Simulation summary

Within DFT (PBEsol), MgCdZnTe$_{3}$ (space group R3m, No. 160) is found to have a volume of 31.8 Å³ per atom.
Ca$_{2}$RhAgN (space group P4/mmm, No. 123) was studied in PET-OMat-S (machine-learned potential), where its volume equals 19.6 Å³ per atom.
As2Se3 (space group P-3m1) was studied in DFT (LDA), where its volume equals 22.2 Å³ per atom. Measurements on As2Se3 (P21/c) find a volume of 25.93 Å³/atom (diffraction).
Within DFT (r2SCAN), YMn2GeSi (space group I4mm, #107) (remark: doubtful) is found to have a volume of 16.4 Å³ per atom.
Cs$_{2}$Na$_{2}$TiTe$_{4}$ (space group C222, No. 21) was studied in MACE-MPA-0 (machine-learned potential), where its volume equals 43.6 Å³ per atom.
Mg4Bi2O (space group I4/mmm) was studied in hybrid DFT (HSE06), where its volume equals 20.2 Å³ per atom.
Within DFT (PBEsol), β-tungsten monoboride (uniaxially strained by -1.2% along [010]) is found to have a volume of 10.2 Å³ per atom. Measurements on unstrained WB (I41/amd) find a volume of 10.27 Å³/atom (diffraction).
D019 MoCo$_{3}$ was studied in SevenNet-0 (machine-learned potential), where its volume equals 11.6 Å³ per atom. When MoCo3 (P63/mmc) is measured, the volume is 11.69 Å³/atom (diffraction).
Sc$_{4}$GaN$_{5}$ (space group Immm, No. 71) was studied in hybrid DFT (HSE06), where its volume equals 10.9 Å³ per atom.
wurtzite-derived Mg$_{2}$PN$_{3}$ (uniaxially strained by +0.5% along [001]) was studied in DFT (PBEsol), where its volume equals 10.9 Å³ per atom. In the lab, unstrained Mg2PN3 (Cmc21) shows a volume of 10.87 Å³/atom (diffraction).
Within PET-MAD-S 1.6 (machine-learned potential), Ca$_{2}$OPo (space group P4/nmm, No. 129) is found to have a volume of 23.7 Å³ per atom.
Within PET-OMAD-S (machine-learned potential), Ruddlesden–Popper cesium tetrachlorocadmate is found to have a volume of 32.7 Å³ per atom. When it is measured, the volume is 33.36 Å³/atom (diffraction).